Cu2CeYSe4 in C2/m
functional: MACE-MPA-0 (machine-learned potential)
lowest zone-centre optic mode frequency (negative when imaginary): 65.65 1/cm

CaHfAu2Sn4 in P4/mmm
functional: rev-vdW-DF2
lowest zone-centre optic mode frequency (negative when imaginary): 32.05 1/cm

SbTe2, sheet
functional: PET-OMat-S (machine-learned potential)
lowest zone-centre optic mode frequency (negative when imaginary): 92.46 1/cm

YLuCl6 in C2, ε = +1% along [100], all other strain components zero
functional: PBE+D3(BJ)
lowest zone-centre optic mode frequency (negative when imaginary): 49.25 1/cm

Mn2PdAu in Fm-3m
functional: LDA
remark: not the ground state
lowest zone-centre optic mode frequency (negative when imaginary): 101.7 1/cm

MoS2 (molybdenum disulfide), 2D sheet
functional: LDA
lowest zone-centre optic mode frequency (negative when imaginary): 290.2 1/cm

SnSSe, 2D sheet
functional: PET-MAD-S 1.6 (machine-learned potential)
lowest zone-centre optic mode frequency (negative when imaginary): 68.00 1/cm

WSSe in P-6m2
functional: GFN1-xTB (tight binding)
lowest zone-centre optic mode frequency (negative when imaginary): 23.45 1/cm

CaPd2As2 in I4/mmm, +3% biaxial strain in the (001) plane, other dimensions held
functional: PBE
lowest zone-centre optic mode frequency (negative when imaginary): -28.22 1/cm

BaCuZrO4 in I4mm
functional: MACE-MPA-0 (machine-learned potential)
lowest zone-centre optic mode frequency (negative when imaginary): -81.71 1/cm

Li5ZrP3 in C2/c
functional: PET-OMat-S (machine-learned potential)
lowest zone-centre optic mode frequency (negative when imaginary): 114.2 1/cm

Na2Be2O3 in P21/c, +2.25% shear deformation between [001] and [010]
functional: r2SCAN
lowest zone-centre optic mode frequency (negative when imaginary): 97.88 1/cm

SiGe in R-3m
functional: PET-OMat-S (machine-learned potential)
lowest zone-centre optic mode frequency (negative when imaginary): 81.56 1/cm

Ge3N4 (germanium nitride) in I-43d
functional: PBEsol
lowest zone-centre optic mode frequency (negative when imaginary): 143.8 1/cm
ε∞ (isotropic average): 5.768
n_avg (long-wavelength limit, mean over directions): 2.402
optical anisotropy Δn (ne − no): 0.000
lab value: Ge3N4 (Fd-3m): refractive index = 2.4 (Brillouin scattering combined with laser ultrasonics)

A7 antimony
functional: PBEsol
lowest zone-centre optic mode frequency (negative when imaginary): 90.44 1/cm

KO4I in I41/a
functional: PBE
lowest zone-centre optic mode frequency (negative when imaginary): 60.53 1/cm
ε∞ (isotropic average): 2.664
n_avg (long-wavelength limit, mean over directions): 1.632
optical anisotropy Δn (ne − no): 0.035
lab value: refractive index = 1.63 (tetragonal, at 589 nm, anisotropic crystal)

Mg2AsCl in P3m1, (0001) biaxial strain, ε∥ = +2.4%, ε⊥ = 0
functional: PBEsol
lowest zone-centre optic mode frequency (negative when imaginary): 60.37 1/cm

TaS2 (tantalum disulfide), 2D sheet
functional: MACE-MPA-0 (machine-learned potential)
lowest zone-centre optic mode frequency (negative when imaginary): 170.3 1/cm

In2SeS, sheet
functional: PBEsol
lowest zone-centre optic mode frequency (negative when imaginary): 70.82 1/cm

ScYAl2O6 in P-3m1
functional: MACE-MPA-0 (machine-learned potential)
lowest zone-centre optic mode frequency (negative when imaginary): 120.7 1/cm

TaNbCN in P3m1
functional: PET-OMat-S (machine-learned potential)
lowest zone-centre optic mode frequency (negative when imaginary): 95.21 1/cm

K4SnS4 in P-43m
functional: PBE
lowest zone-centre optic mode frequency (negative when imaginary): 43.81 1/cm
ε∞ (isotropic average): 3.571

Ga3AlN4 in Amm2, ε = +2% along [010], all other strain components zero
functional: PBEsol
lowest zone-centre optic mode frequency (negative when imaginary): 138.3 1/cm
ε∞ (isotropic average): 5.636
n_avg (long-wavelength limit, mean over directions): 2.374

Cu3AuBr4 in I4/mmm
functional: PET-OMAD-S (machine-learned potential)
lowest zone-centre optic mode frequency (negative when imaginary): -49.57 1/cm